We ran GGA-PBE on L12 Pd3Sn (remark: without LO-TO splitting) and found that its highest zone-center phonon frequency is 190 cm⁻¹.

When thorium brannerite (ThTi2O6) (uniaxially strained by +2% along [001]) is calculated with GGA-PBEsol (remark: doubtful), the mean electron effective mass is 1.66 electron masses.

When tetragonal Al2 Ga1 Ge1 Mn2 (space group P4mm) is calculated with GGA-PBEsol (remark: doubtful: it includes the strain energy of another functional's geometry), the formation energy is -0.2 eV per atom.

When gray tin (Sn) (at 1.5 GPa) is calculated with r2SCAN+rVV10, the density of states within about 0.2 eV of the Fermi level is 0.021 states/eV per atom.

We ran GW (G0W0@PBE) on hexagonal Al1 P1 (space group P6_3mc) (constrained to the AlAs lattice) and found that its computed band gap is 2.8 eV. As measured, unstrained Al1 P1 (F-43m) has a band gap of 2.45 eV (300 K).

When Sn2SSe (space group P4/nmm) is calculated with PET-MAD-S 1.6 (machine-learned potential), the formation energy is -0.4 eV per atom.

We ran MACE-MPA-0 (machine-learned potential) on In3GaN4 (space group R3m) and found that its formation energy is 0.0 eV per atom.

We ran r²SCAN on tetragonal Cl6 Cs2 La1 Na1 (space group P4/mmm) (at 6 GPa) and found that its lattice constant a is 7.268 Å, its lattice constant c is 5.313 Å, its density is 3.788 g/cm³, its mean distance to the nearest neighbour is 2.771 Å, its shortest distance from Cs to its first shell of neighbours is 3.634 Å and its longest distance from Cs to its first shell of neighbours is 3.697 Å. Measurements on Cl6 Cs2 La1 Na1 (elpasolite, Fm-3m) find a density of 3.26 g/cm³ (single crystal, Ce-doped).

When trigonal C1 Mo1 (space group P3m1) (-1.5% equibiaxial strain in (0001)) is calculated with r²SCAN (remark: doubtful: the average over energy may be far from the value at the Fermi level itself, and can even change the other way), the density of states within about 0.4 eV of the Fermi level is 0.398 states/eV per atom.

When tetragonal Hg1 Ni2 Si1 (space group P4/mmm) is calculated with PET-OMat-S (machine-learned potential), the bulk modulus is 132 GPa.

When TiSi2C3 (space group P3m1) is calculated with PET-MAD-S 1.6 (machine-learned potential), the volume is 11 Å³ per atom.

We ran HSE on rhombohedral Hf1 Mg1 O3 (space group R3c) and found that its computed smallest direct gap is 6.858 eV.

We ran WC on MgCdTe2 (space group P3m1) (+1.5% biaxial strain in the (0001) plane, other dimensions held) and found that its computed band gap is 1.2 eV.

When monoclinic ordered Ge0.5Sn2.5N4 (space group Pm) (+3% equibiaxial strain in (001)) is calculated with MACE-MPA-0 (machine-learned potential), the energy relative to the unstrained cell is 15.92 meV/atom and the mean in-plane stress, positive in tension is 5.180 GPa.

We ran GGA-PBE on hexagonal Co2 Si1 (space group P6_3/mmc) (at 3 GPa) and found that its lattice constant a is 3.872 Å, its lattice constant c is 4.865 Å, its density is 7.672 g/cm³ and its mean distance to the nearest neighbour is 2.301 Å. As measured, Co2 Si1 (Pnma) at ambient pressure has a density of 7.28 g/cm³ (273 K).

We ran GFN1-xTB (tight binding) on InGaPAs (space group R3m) (+2.4% biaxial strain in the (0001) plane) and found that its volume is 25 Å³ per atom.

We ran GLLB-SC on trigonal Cd1 Pb1 S2 (space group P3m1) (at 3 GPa) and found that its mean electron effective mass is 0.44 electron masses.

We ran GGA-PBEsol on hexagonal Ag3 Ni2 Sr1 (space group P6/mmm) and found that its formation energy is 0.0 eV per atom.

When trigonal Nb1 Se2 Te2 W1 (space group P3m1) (-3% equibiaxial strain in (0001)) is calculated with DFT-LDA, the density of states within about 0.2 eV of the Fermi level is 0.710 states/eV per atom.

We ran rVV10 on orthorhombic O1 Sn1 (space group Pnma) and found that its volume is 20 Å³ per atom. In experiments on O1 Sn1 (P4/nmm), the volume is 17.48 Å³/atom (diffraction).

When tetragonal In3 P1 Sb2 (space group I4/mmm) (uniaxially strained by +1.6% along [001]) is calculated with r2SCAN+D3(BJ), the density of states within about 0.2 eV of the Fermi level is 0.563 states/eV per atom.

We ran GGA-PBE on tetragonal Ge2 Ir1 Ni1 Ru2 (space group P-4m2) and found that its density of states within about 0.2 eV of the Fermi level is 1.271 states/eV per atom.

When rhombohedral Ga1 In1 O4 Zn1 (space group R3m) is calculated with PBEsol+D3(BJ), the computed band gap is 1.2 eV. As measured, Ga1 In1 O4 Zn1 (R-3m) has a band gap of 3.27 eV (powder, optical gap).

We ran PBE+D3(BJ) on orthorhombic ordered MoSe1.5Te0.5 (space group Pmn2_1) (remark: doubtful) and found that its mean electron effective mass is 0.50 electron masses.